Calculated properties

| compound | symmetry | system | theory | remark | result | experimental value |
|---|---|---|---|---|---|---|
| CuLa2Si2 | C2/m | (010) slab, 4.2 Å thin film | r2SCAN | - | average distance from each atom to its closest neighbor 2.545 Å; vertical distance between the film's topmost and bottommost nuclei 2.817 Å; smallest interatomic separation 2.285 Å | - |
| FeGa2Ru3 | P4/mmm | Ni substitutional on Fe, site fraction 1/4 | PBEsol | - | lattice parameter a 2.955 Å; unit-cell parameter c 8.922 Å; average distance from the dopant site to its 8 nearest neighbors 2.533 Å; volume change per atom -0.256 % | - |
| Al4W | P1 | Cu substitutional on Al (site 5 of 7), site fraction 1/24 | vdW-DF-C09 | - | near-Fermi-level density of states (DOS, window half-width ≈ 0.4 eV) 0.337 states/eV per atom | - |
| ordered Hg0.5Zn0.5Te | Pna21 | (100) slab, 7.7 Å thin film | r2SCAN+rVV10 | - | computed smallest direct gap 1.435 eV | - |
| antifluorite magnesium germanide | Fm-3m | (111) slab, 7.4 Å thin film | PET-OMat-S (machine-learned potential) | - | surface energy γ 0.6 J/m² | - |
| Ag2HgGeS3Se | Cm | (010) surface, 4.0 Å film | rMS-RPBEl | - | electron affinity (EA) 3.8 eV | - |
| BaNiO2 | Cmcm | (100) slab, 14.1 Å thin film | HSE06 | - | computed band gap Eg 1.7 eV | - |
| ordered ZrPdCuGa0.5Al0.5 | P-4m2 | - | WC | - | near-Fermi-level density of states (DOS, window half-width ≈ 0.4 eV) 0.412 states/eV per atom | - |
| Br4NbOTl | C2 | two-dimensional (2D) nanosheet, 2L | HSEsol | - | computed band gap Eg 1.8 eV | - |
| CuIrTi4 | - | (110) surface slab, ~8 Å thick | PBEsol+DMFT | - | maximum dynamically screened moment of a d shell in the paramagnetic state 0.513 μB; maximum equal-time d-shell moment 1.754 μB; quasiparticle mass enhancement 1.254 | - |
| MoTaTiW | F-43m | neutral Mo-on-W antisite, 32-atom supercell, referenced to the pure elements | r2SCAN-L | doubtful: it includes the strain energy of another functional's geometry | formation enthalpy -0.2 eV | - |
| CGaMnTi | P63mc | (10-10) slab, 10.2 Å thin film | PBEsol | - | average distance from each atom to its closest neighbor 2.090 Å; vertical distance between the film's topmost and bottommost nuclei 9.662 Å; smallest interatomic separation 1.848 Å | - |
| ordered Cd0.25Zn0.75Se | P-4m2 | - | HSE06 | - | computed maximum bandgap in the neighbourhood of the Fermi energy 2.042 eV; computed HOMO-LUMO energy gap ΔEHL 2.042 eV | Cd0.25Zn0.75Se (alloy, F-43m): band gap = 2.46 eV (film, 15 K, photoluminescence) |
| ordered Si0.5Ge0.25Sn0.25 | Imm2 | neutral Si vacancy defect (next to 1 Ge, 1 Si and 2 Sn), supercell of 32 atoms | HSE12s | - | near-Fermi-level density of states (DOS, window half-width ≈ 0.4 eV) 0.124 states/eV per atom | - |
| FeMnNi3Pd3 | P4mm | Ag substitutional on Mn, site fraction 1/4 | WC | - | near-Fermi-level density of states (DOS, window half-width ≈ 0.4 eV) 0.800 states/eV per atom; spin polarization ratio near the Fermi energy -36.30 %; net μ_spin per cell 34.03 μB; maximum atom-resolved spin moment 3.652 μB | - |
| Ca3BSbO3 | P63/mmc | S substituting for O, 1 in 18 | HSE06 | - | computed maximum bandgap in the neighbourhood of the Fermi energy 2.825 eV; computed HOMO-LUMO energy gap ΔEHL 2.825 eV | - |
| Ta2Si | I4/mcm | Mg substituting for Ta, 1 in 16 | HSE06 | - | near-Fermi-level density of states (DOS, window half-width ≈ 0.4 eV) 0.419 states/eV per atom | - |
| Al3Hf3Ni2Pd | P-62m | Co substitutional on Ni, 16.7% Co-doped | r2SCAN | - | lattice parameter a 6.980 Å; unit-cell parameter c 3.427 Å; average distance from the dopant site to its 9 nearest neighbors 2.663 Å; volume change per atom -0.238 % | - |
| ordered Cd0.25Zn0.75Te | R3m | - | PET-OMat-S (machine-learned potential) | - | V/N 31 Å³/atom | - |
| La2AgSi3 | P-6m2 | (11-20) surface, 6.3 Å film | HSE06 | - | computed band gap Eg 0.0 eV | - |
| LaYBiTe | R3m | (11-20) surface, 4.5 Å film | r2SCAN+SOC | - | near-Fermi-level density of states (DOS, window half-width ≈ 0.2 eV) 0.722 states/eV per atom | - |
| HSe2Y | P21/m | two-dimensional (2D) nanosheet, number of layers: 1 | vdW-DF2 | - | ionization energy 6.1 eV | - |
| ordered AlP0.25As0.75 | Pm | neutral P vacancy defect, supercell of 32 atoms | DD-RSH-CAM | doubtful | net μ_spin per cell 0.250 μB; maximum atom-resolved spin moment 0.027 μB | - |
| CaLaZn | I4mm | (100) slab, 3.6 Å thin film | WC | - | E_vac − EF 1.9 eV | - |